{"compound": "Er3CuAl3Ge2", "space_group": "P-62m", "method": "GGA-PBEsol", "mass per unit volume [g/cc]": 7.84, "energy above the convex hull of competing phases [meV/atom]": -42, "electronic DOS g(EF) [per eV per atom]": 0.40}
{"compound": "orthorhombic YZr3N4", "space_group": "No. 65", "system": "(201) face", "method": "r²SCAN", "specific surface energy [J/m²]": 1.46}
{"compound": "tetragonal ZrAuAl2", "space_group": "No. 123", "method": "r²SCAN", "remark": "with spin-orbit coupling", "energy above the convex hull of competing phases [meV/atom]": 45}
{"compound": "Cu2HgSnTe2S2", "space_group": "P1", "method": "r2SCAN+rVV10", "heat of formation [eV atom⁻¹]": -0.25}
{"compound": "triclinic Ba8Sr7Bi8ZnIn8O48", "space_group": "No. 1", "method": "B3LYP", "theoretical energy gap [eV]": 1.91}
{"compound": "monoclinic Pb2Ti3O8", "space_group": "No. 12", "system": "Sc dopant on a Ti site (ScTi)", "method": "r2SCAN+rVV10, against HSE06's band edges", "donor transition level below the conduction band minimum [eV]": 2.60, "acceptor ionization energy [eV]": 0.22, "energy separation between the deepest defect level and the nearest band edge [eV]": 0.22}
{"compound": "orthorhombic Cs12MnIr3F28", "space_group": "No. 71", "method": "r²SCAN", "heat of formation [eV atom⁻¹]": -2.64}
{"compound": "NiPdTe", "space_group": "P4/nmm", "system": "(001) surface, no spin", "method": "r²SCAN", "WF [eV]": 4.37}
{"compound": "quaternary Heusler MnCoNiSn", "method": "r²SCAN", "shear modulus G [GPa]": 78, "elastic modulus (E) [GPa]": 201}
{"compound": "cubic ZrCu4Ag", "space_group": "No. 216", "system": "(111) face", "method": "the study of adsorption in HSE06 (starting from r2SCAN's structures)", "S adsorption energy (HSE06) [eV]": -2.613}
{"compound": "monoclinic Li4Cu3Ni3Te2O16", "space_group": "No. 8", "system": "neutral O vacancy (VO), μ_O at the O-rich limit", "method": "r²SCAN", "defect formation energy [eV]": 1.65}
{"compound": "Ca3Cr2O7", "space_group": "Cmc21", "system": "(100) surface", "method": "r²SCAN", "remark": "on (100), next to Ca and O", "H2 dissociated-state energy with the fragments next to each other (r2SCAN meta-GGA) [eV]": 0.14}
{"compound": "tetragonal Mg3TiIn8Sn4As16", "space_group": "No. 119", "method": "r2SCAN+rVV10", "heat of formation [eV atom⁻¹]": -0.35}
{"compound": "tetragonal Ga2SiTe", "space_group": "No. 122", "method": "HSEsol", "theoretical energy gap [eV]": 1.33}
{"compound": "α2-Ti3Al", "observed": "shear modulus 59 GPa, Young's modulus 145 GPa (polycrystal, 298 K, stoichiometric binary)", "method": "r²SCAN", "shear modulus G [GPa]": 65, "elastic modulus (E) [GPa]": 165}
{"compound": "trigonal Cs3Sb2Br9", "space_group": "No. 164", "method": "r2SCAN+rVV10", "heat of formation [eV atom⁻¹]": -1.35}
{"compound": "marcasite-type OsP2", "method": "r2SCAN+rVV10", "compression modulus [GPa]": 228}
{"compound": "monoclinic Ag2HgGeS4", "space_group": "No. 7", "method": "the study of doping limits (r2SCAN, against HSE06's band edges)", "n-type pinning energy below the CBM [eV]": 0.25, "EF − EV at the p-type doping limit [eV]": 0.36, "higher of the two doping limits, each measured into the gap from its band edge [eV]": 0.36}
{"compound": "Cd2ZnS3", "space_group": "Imm2", "method": "r²SCAN", "V/N [Å3/atom]": 23.3}
{"compound": "hexagonal MnAl2Si", "space_group": "No. 194", "method": "r²SCAN", "maximum atomic magnetic moment μ_max [μ_B]": 0.81, "saturation magnetization [T]": 0.00, "magnitude of the spin polarization at the Fermi level [%]": 0.00, "energy of the lowest non-ferromagnetic order relative to the ferromagnetic state [meV per magnetic atom]": -12}
{"compound": "rhombohedral NaCd4As3", "space_group": "No. 166", "method": "r²SCAN", "mass per unit volume [g/cc]": 5.90, "energy above the convex hull of competing phases [meV/atom]": -9, "atomisation energy per atom [eV atom⁻¹]": 2.06, "electronic DOS g(EF) [per eV per atom]": 0.00}
{"compound": "hexagonal Zr6CoAl2", "space_group": "No. 189", "system": "compare: mixture", "method": "GGA-PBEsol", "band gap calculated with the PBEsol functional [eV]": 0.00}
{"compound": "orthorhombic Ba2Ag5Al5", "space_group": "No. 38", "method": "r²SCAN", "mass per unit volume [g/cc]": 5.94, "energy above the convex hull of competing phases [meV/atom]": -24, "atomisation energy per atom [eV atom⁻¹]": 3.34, "electronic DOS g(EF) [per eV per atom]": 0.35}
{"compound": "rhombohedral LiHf2Al3", "space_group": "No. 166", "method": "r²SCAN", "heat of formation [eV atom⁻¹]": -0.36}